Computed values

According to DFT-r2SCAN, RuV (space group P4/nmm) has an atomic volume of 13.4 Å³ per atom. In experiments on RuV (Pm-3m), the volume is 13.50 Å³/atom (diffraction).
According to TASK, ScLuBr$_4$Cl$_2$ (space group C2/m) has a calculated band gap of 3.71 eV.
At the DFT-r2SCAN level, SnTi$_2$Al$_2$GeSiO$_{13}$ (space group P3) shows a calculated density of 4.19 g/cm3 and an E$_{coh}$ of 6.05 eV per atom.
According to Boltzmann equation in PET-MAD, on a structure that the potential relaxed and DFT didn't, RuTeS (space group P2$_1$3) (temperature: 300) has an off-diagonal fraction κ$_{OD}$/κ$_L$ at 300 K (phonon Boltzmann transport, MLFF) of 0.73 %, a MLIP-BTE ratio of four-phonon to total scattering for heat-conducting modes at T = 300 K of 1.5 %, a phonon mean free path at 50% cumulative lattice thermal conductivity at 300 K (BTE, machine-learning potential) of 100.7 nm, a κ$_{ph}$(300 K) along a from Boltzmann transport with a machine-learned force field of 13.93 W m-1 K-1, a phononic thermal conductivity κ$_{ph}$ parallel to the crystallographic b axis at 300 K from the BTE with a machine learning potential (MLP) of 13.93 W m-1 K-1 and a lattice contribution to the c-axis thermal conductivity at 300 K from Boltzmann transport theory with a machine learning potential (MLP) of 13.93 W m-1 K-1.